Calculated properties

KLi5H4At2 (C222)
functional: r2SCAN
volumetric mass density: 3.916 g/cm³
mean nearest-neighbour distance: 2.275 angstrom
a-axis lattice constant: 6.116 angstrom
lattice parameter b: 11.08 angstrom
unit-cell edge length c: 6.231 angstrom
average distance from the K site to its 4 nearest neighbors: 2.593 angstrom

Al2 B2 In1 N5 (Imm2), uniaxial [001] strain of +3%
functional: MACE-MPA-0+D3(BJ) (machine-learned potential)
remark: without LO-TO splitting
maximum zone-center phonon frequency (no LO-TO splitting): 900 1/cm

gamma-Mg2GeO4
functional: r2SCAN
ΔEf: -2.62 eV atom⁻¹

Ca1 Cu2 Se4 Si1 (I-42m), in the unit cell of CaCu2SiS4
functional: r2SCAN
lowest zone-centre optic mode frequency (negative when imaginary): -52.90 1/cm
average high-frequency dielectric constant: 7.414
orientationally averaged refractive index in the long-wavelength limit: 2.723

nickel telluride (NiTe) (R-3m)
functional: LDA
calculated band-gap energy: 0.00 eV

Ca3As2 (P-3m1)
functional: r2SCAN
remark: doubtful: it relaxed to a cell whose proportions differ from the given one's by over 8%
calculated Eg (direct): 2.044 eV

ordered Sc0.5Ga0.5N (R-3m)
functional: PBEsol
remark: without LO-TO splitting
maximum zone-center phonon frequency (no LO-TO splitting): 638 1/cm

zirconium germanide (ZrGe) (Pnma)
functional: r²SCAN+SOC
DOS within ~0.2 eV of EF: 0.225 states/eV per atom

magnesium indium telluride (MgIn2Te4) (P-42m)
functional: DD-r²SCANH
calculated Eg (direct): 1.869 eV

Na2 O4 Te1 (I-42m)
functional: SevenNet-0+D3(BJ) (machine-learned potential)
average volume per atom: 19.0 Å³ per atom
lab value: Na2 O4 Te1 (Pbcn): volume 13.22 Å³/atom (diffraction)

ordered ZrS1.5Te0.5 (Pm)
functional: rVV10
ΔEf: -1.48 eV atom⁻¹

ordered Ge0.5Sn0.5S1.5Te0.5 (P3m1)
functional: r²SCAN+D3(BJ)
lowest zone-centre optic mode frequency (negative when imaginary): 26.59 1/cm

Sr2Cd2In6O12Te (Fmm2)
functional: r2SCAN
average volume per atom: 21.6 Å³ per atom

1T-HfTe2 (P-3m1), at 0.5 gigapascals
functional: rVV10
remark: without LO-TO splitting
maximum zone-center phonon frequency (no LO-TO splitting): 171 1/cm

intermetallic CdPbBi2 (I-42d)
functional: r2SCAN
remark: without LO-TO splitting
maximum zone-center phonon frequency (no LO-TO splitting): 129 1/cm

K2LuAlO4 (P2/m)
functional: PBEsol
static dielectric constant ε0: 20.3